First-principles data

tetragonal GaAl2N3 (I-4m2) by r²SCAN => min. optical phonon freq. at Γ (imag. as negative) 214.7 cm-1, average κL at 300 K 133.1 W/(m·K), κL perpendicular to c at 300 K 156.0 W/(m·K), direction-averaged lattice contribution to the thermal conductivity at 300 K with every element isotopically pure 139.8 W/(m·K)
rhombohedral GaAl4As3Bi2 (R3m) by PET-OMAD-S (machine-learned potential) => min. optical phonon freq. at Γ (imag. as negative) 27.17 cm-1, average κL at 300 K 7.342 W/(m·K), κL perpendicular to c at 300 K 9.166 W/(m·K), c-axis lattice thermal conductivity at 300 K 3.694 W/(m·K), direction-averaged lattice contribution to the thermal conductivity at 300 K with every element isotopically pure 7.347 W/(m·K)
orthorhombic CuSn3O4 (Pmm2) by r2SCAN+rVV10 => min. optical phonon freq. at Γ (imag. as negative) 85.24 cm-1
B19 TiAu (Pmma), +0.5% biaxial strain in the (001) plane by EAM (force field) => min. optical phonon freq. at Γ (imag. as negative) 50.09 cm-1
α-TiCr2, -0.5% uniaxial strain along [111] by HSE06 => min. optical phonon freq. at Γ (imag. as negative) 243.2 cm-1
Cd2Hg2STe3 (R3m) by MACE-MPA-0 (machine-learned potential) => min. optical phonon freq. at Γ (imag. as negative) 18.23 cm-1
tetragonal Ti4MoAl3 (P4/mmm) by PBEsol => min. optical phonon freq. at Γ (imag. as negative) 104.5 cm-1
tetragonal B2PAs (P-4m2), -1.5% biaxial strain in the (100) plane by HSE06 => min. optical phonon freq. at Γ (imag. as negative) 260.5 cm-1
cubic Rb2SCl6 (Fm-3m), -0.5% uniaxial strain along [111] by r²SCAN => min. optical phonon freq. at Γ (imag. as negative) 52.88 cm-1, average ε∞ 3.463, orientationally averaged refractive index in the long-wavelength limit 1.861, Δn (ne − no) 0.005
orthorhombic Li2MgBr4 (Cmmm) by vdW-DF3-opt1 => min. optical phonon freq. at Γ (imag. as negative) 73.61 cm-1
tetragonal CdPt5As (P4/mmm) by PBEsol => min. optical phonon freq. at Γ (imag. as negative) 68.89 cm-1
orthorhombic Cs2InP (Amm2) by PBEsol => min. optical phonon freq. at Γ (imag. as negative) 35.21 cm-1
rhombohedral CaHOF (R3m) by PBEsol => min. optical phonon freq. at Γ (imag. as negative) 231.1 cm-1, average ε∞ 2.321, orientationally averaged refractive index in the long-wavelength limit 1.523, Δn (ne − no) -0.057
MgHf2Ir (Fm-3m) by PBEsol => min. optical phonon freq. at Γ (imag. as negative) 75.06 cm-1
MgIn2Se4 (I-42m) by r²SCAN => min. optical phonon freq. at Γ (imag. as negative) 65.25 cm-1, average ε∞ 5.949, orientationally averaged refractive index in the long-wavelength limit 2.439
tetragonal Cd4ZnSeTe4 (I-4m2), -0.75% biaxial strain in the (001) plane by r²SCAN => min. optical phonon freq. at Γ (imag. as negative) 29.32 cm-1
tetragonal LaCo2B2 (I4/mmm) by r²SCAN => min. optical phonon freq. at Γ (imag. as negative) 120.8 cm-1, ab-plane electron-phonon resistivity at 300 K 26.56 μΩ·cm, ρph(300 K) along c 18.91 μΩ·cm, electron-phonon coupling parameter 0.342, electron mean free path λ (300 K) 6.885 nm; vs experiment: resistivity 70 μΩ cm (polycrystal, 300 K, DC four-probe)
white P (P-1) by r2SCAN+D3(BJ) => min. optical phonon freq. at Γ (imag. as negative) 22.56 cm-1
monoclinic Al2GaB2P5 (Cm), +4.5% uniaxial strain along [010], other dimensions held by PBEsol => min. optical phonon freq. at Γ (imag. as negative) 103.8 cm-1
trigonal ZrTaSnS6 (P3m1), at 3 GPa by r2SCAN+D3(BJ) => min. optical phonon freq. at Γ (imag. as negative) 33.04 cm-1
tetragonal LuSbS (I4/mmm) by r²SCAN => min. optical phonon freq. at Γ (imag. as negative) -71.70 cm-1
γ-Si3N4 (Fd-3m) by r²SCAN => min. optical phonon freq. at Γ (imag. as negative) 319.3 cm-1
ScW2B6 (P6/mmm) by PET-OMat-S (machine-learned potential) => min. optical phonon freq. at Γ (imag. as negative) 118.7 cm-1
monoclinic MgCdZnTe2Se (C2) by PBEsol => min. optical phonon freq. at Γ (imag. as negative) 37.48 cm-1
monoclinic SiO2 (C2), -0.8% biaxial strain in the (010) plane by Tersoff (force field) => min. optical phonon freq. at Γ (imag. as negative) 52.33 cm-1
CrZrWN3 (P3m1) by r²SCAN => min. optical phonon freq. at Γ (imag. as negative) 115.7 cm-1
rhombohedral CaCAs2 (R-3m) by PBEsol => min. optical phonon freq. at Γ (imag. as negative) 89.23 cm-1
hexagonal SrAuP (P-6m2) by HSE06 => min. optical phonon freq. at Γ (imag. as negative) 100.8 cm-1
orthorhombic ordered Sn0.1Ge0.3Si0.6 (Imm2) by r²SCAN => min. optical phonon freq. at Γ (imag. as negative) 58.77 cm-1
Hf2GaN (P63/mmc), +1.5% uniaxial strain along [1-100], other dimensions held by PBEsol => min. optical phonon freq. at Γ (imag. as negative) 56.55 cm-1
rhombohedral Mo3PtSe8 (R-3) by r²SCAN => min. optical phonon freq. at Γ (imag. as negative) 95.34 cm-1
tetragonal TiMnGa (I4mm), on the lattice of VMnGa by r²SCAN => min. optical phonon freq. at Γ (imag. as negative) 231.9 cm-1